DFT results

[rigid-ion Morse (force field)] cubic barium zirconate (space group Pm-3m), -1.2% biaxial strain parallel to (110): strain energy per atom = 4.709 meV/atom, mean in-plane stress σ∥ (positive = tensile) = -4.343 GPa
[DFT (LDA)] Ga2PSb (space group R-3m), lattice fixed to that of In2PSb: lowest optical-branch frequency at the BZ center (negative for an imaginary mode) = -31.43 cm⁻¹
[r²SCAN+D3(BJ)] Ga5As2Sb3 (space group R3m), under uniaxial strain of +3% in the [0001] direction: volume per atom = 26.5 Å³ per atom
[DFT (PBEsol)] Fe3PtB2 (space group Fmm2): volume per atom = 9.7 Å³ per atom
[LAK] AlCu (space group R-3m): average DOS within approximately ±0.2 eV of the Fermi level = 0.307 states/eV per atom, average vF = 9.496 10⁵ m/s
[LDA (VWN)+U] CdNiCl4 (space group C2/m): net spin moment = 0.33 μB per atom
[DFT (PBEsol)] rock-salt RbH (space group Fm-3m): theoretical density = 2.760 g cm⁻³, mean nearest-neighbor separation = 2.963 Å, a-axis length = 5.926 Å, mean Rb-site bond distance (CN = 6) = 2.963 Å [measured: density 2.59 g/cm³ (rock salt, X-ray density), a = 6.049 Å (B1)]
[DFT (PBE)] PtNi3GeSi3 (space group Pm): average DOS within approximately ±0.2 eV of the Fermi level = 0.312 states/eV per atom
[HSE06@PBE] Cd2SSe (space group R3m), (0001) biaxial strain, ε∥ = +1.5%, ε⊥ = 0: computed VBM–CBM gap = 1.48 eV
[DFT (r2SCAN)] HgZnS2 (space group P63mc), +0.8% uniaxial strain along [11-20]: lowest optical-branch frequency at the BZ center (negative for an imaginary mode) = 23.44 cm⁻¹
[GFN1-xTB (tight binding)] SiGe (space group Cm), at 0.5 GPa (remark: without LO-TO splitting): top zone-centre optical mode = 435 cm⁻¹ [measured: Si0.5Ge0.5 (diamond-type random alloy, Fd-3m): highest zone-centre phonon 490 cm⁻¹ (film, 300 K, Raman scattering)]
[DFT (PBEsol)] Ba2SrTi3O9 (space group Cm), +0.75% biaxial strain parallel to (001): volume per atom = 12.6 Å³ per atom